cubic CaCo3O12V4 (space group Im-3) by r²SCAN (remark: the magnetic order is undecided) => largest atomic magnetic moment 2.42 Bohr magnetons, magnetic polarization J 0.42 T, Fermi-level spin polarization magnitude 100 %, FM stabilisation energy against the most favourable competing order -8 meV per magnetic atom
tetragonal BiInSr (space group P4/nmm) by r²SCAN => formation energy from the elements -0.54 eV/atom
cubic Al3FeSc4 (space group Im-3m), (100) face by r²SCAN => surface energy γ 1.65 J m-2
orthorhombic C2NTi3 (space group Immm) by r²SCAN => r2SCAN London penetration depth λL in the clean limit, including any SOC correction 43 nm, intrinsic coherence length ξ0 (r²SCAN, SOC-corrected where applicable) 1263 nm, λ⟨ω²⟩ (r2SCAN, with any SOC correction) 1124 meV², logarithmic average phonon frequency ω_log in r2SCAN, including any spin-orbit correction 45.8 meV, Bc(0 K) 5 mT
half-Heusler TiPtGe (space group F-43m) by fully quasi-harmonic phonons in HSE06 (with r2SCAN's k-mesh correction) => full-QHA orientation-averaged linear expansion coefficient αL at 300 K with the HSE06 hybrid functional 6.9 ppm/°C
monoclinic FeLi4Ni3O16P4 (space group Pm), start: r²SCAN+U by G0W0 from r2SCAN+U with spin-orbit coupling => G0W0(r2SCAN+U) quasiparticle gap including SOC 4.14 eV, spin splitting of the conduction band edge (G0W0 on r2SCAN+U with SOC) 0.08 eV
orthorhombic Br4Na2Pb (space group Cmmm) by HSEsol => formation energy from the elements -1.39 eV/atom
monoclinic Al2Ge2O7 (space group C2/c), compare: mixture by LDA => V0 (LDA) 11.18 A^3/atom, E_f (LDA) -2.582 eV/atom [experiment: volume = 11.39 Å³/atom (diffraction)]
defect chalcopyrite Ga2Se4Zn, (103) face by r2SCAN+rVV10 => surface energy γ 0.68 J m-2
tetragonal Fe4Ni5 (space group I4/mmm) by r2SCAN+DMFT at 600 K with a fixed double counting, paramagnetic, with an assumed rate for phonons => DMFT resistivity at 600 K 86 μΩ cm, S (DMFT, 600 K) 3 μV K⁻¹
Tl5Cd2Te5 (space group C2/m), element: Tl by r2SCAN, with a core hole => mean EB(Tl 4f7/2) with the core hole included 117.54 eV, range of Tl 4f7/2 core-level binding energies across sites 0.41 eV
orthorhombic AuGeNa (space group Pnma) by r²SCAN => crystal density 8.02 g cm⁻³, formation energy with respect to competing phases 45 meV/atom, E_coh per atom 3.08 eV/atom, DOS at the Fermi level 0.24 per eV per atom
CaTaO2N (space group Pmc21) by r²SCAN => κL along a at 300 K (BTE, r2SCAN) 4.13 W/m·K, b-axis lattice thermal conductivity at 300 K from the Boltzmann transport equation with r2SCAN 3.34 W/m·K, c-axis lattice thermal conductivity at 300 K from the Boltzmann transport equation with r2SCAN 4.22 W/m·K, MFP below which phonons contribute 50% of κ_lat at 300 K (r²SCAN, BTE) 18.7 nm, isotropic average of the lattice thermal conductivity tensor at 300 K without isotopic disorder (phonon Boltzmann equation, r2SCAN meta-GGA) 3.92 W/m·K, four-phonon contribution to the total scattering rate of heat-carrying phonons at 300 K (BTE, r2SCAN) 7.5 %
TiMoB2 (space group Amm2) by r2SCAN with the coupling to phonons => linear specific heat coefficient γel (r2SCAN, incl. any SOC correction) 1.81 mJ/(mol K²)
orthorhombic AlBCaO4 (space group Cccm), no spin by r²SCAN => formation energy from the elements -3.14 eV/atom
rhombohedral AlMgO4Sc (space group R3m) by r²SCAN => κL along a at 300 K (BTE, r2SCAN) 25.94 W/m·K, b-axis lattice thermal conductivity at 300 K from the Boltzmann transport equation with r2SCAN 25.94 W/m·K, c-axis lattice thermal conductivity at 300 K from the Boltzmann transport equation with r2SCAN 18.04 W/m·K, MFP below which phonons contribute 50% of κ_lat at 300 K (r²SCAN, BTE) 79.8 nm, isotropic average of the lattice thermal conductivity tensor at 300 K without isotopic disorder (phonon Boltzmann equation, r2SCAN meta-GGA) 23.45 W/m·K, four-phonon contribution to the total scattering rate of heat-carrying phonons at 300 K (BTE, r2SCAN) 5.8 % [experiment: AlMgO4Sc (R-3m): thermal conductivity = 4.2 W/(m K) (295 K, laser flash); AlMgO4Sc (R-3m): thermal conductivity = 6.2 W/(m K) (295 K, dc heated bar)]
CaCu5-type Ni5Th by r²SCAN => crystal density 10.63 g cm⁻³, formation energy with respect to competing phases -56 meV/atom, E_coh per atom 5.21 eV/atom, DOS at the Fermi level 0.78 per eV per atom
Pd8GeTe2 (space group R3c) by r²SCAN => formation energy from the elements -0.35 eV/atom
Tl2SnAs2Se6 (space group P-3) by HSE06 => calculated lowest direct bandgap 1.37 eV, calculated energy gap including spin-orbit interaction 1.10 eV [experiment: band gap = 1.08 eV (powder, diffuse reflectance)]
orthorhombic FeMnP2 (space group Pmc21) by r2SCAN, from the optical spectrum => free-carrier plasma energy 1.99 eV
trigonal CaGaGeH (space group P3m1) by a fit to the RPA's screening (on r2SCAN's bands) => range-separation parameter μ 1.23 Å⁻¹
RhTe6Br3 (space group R-3c) by HSE06+D3 => calculated lowest direct bandgap 1.95 eV, crystal density 6.39 g cm⁻³, formation energy with respect to competing phases -17 meV/atom
monoclinic As3O8Tl (space group C2/c) by HSE06 => calculated lowest direct bandgap 5.09 eV, calculated energy gap including spin-orbit interaction 5.08 eV, crystal density 5.28 g cm⁻³, formation energy with respect to competing phases -17 meV/atom
monoclinic As2Mn3O8 (space group P21/c) by r2SCAN+U => mean atomic volume 13.1 A^3/atom [experiment: volume = 13.01 Å³/atom (293 K, diffraction)]